DFT results

triclinic Rb3Cr3Se2S4 [P1, #1]
functional: MACE-MPA-0 (machine-learned potential)
volume per atom: 23.1 Å3/atom

tetragonal Zr4Al [I4/m, #87]
functional: HSE
calculated band gap: 0.00 eV

orthorhombic Cd3SeSTe [C2221, #20]
functional: BEEF-vdW
E_form: -0.57 eV atom⁻¹

triclinic CuZnI3Br [P1, #1]
functional: rVV10
remark: without LO-TO splitting
highest Γ-point phonon frequency: 202 1/cm

trigonal barium cadmium tantalate [P-3m1, #164]
functional: GAM
calculated direct gap Eg,dir: 3.666 eV

monoclinic lead(II) chloride [P21/m, #11]
functional: AM05
volume per atom: 29.5 Å3/atom
measured: PbCl2 (Pnma): volume = 25.91 Å³/atom (diffraction)

Sc3Co2Ga [P4/mmm], -1.2% uniaxial strain along [001]
functional: HSE
magnetization M: 0.24 Bohr magnetons per atom

trigonal GePb2Te3 [P-3m1, #164], at a pressure of 2 GPa
functional: HSE
calculated band gap: 0.87 eV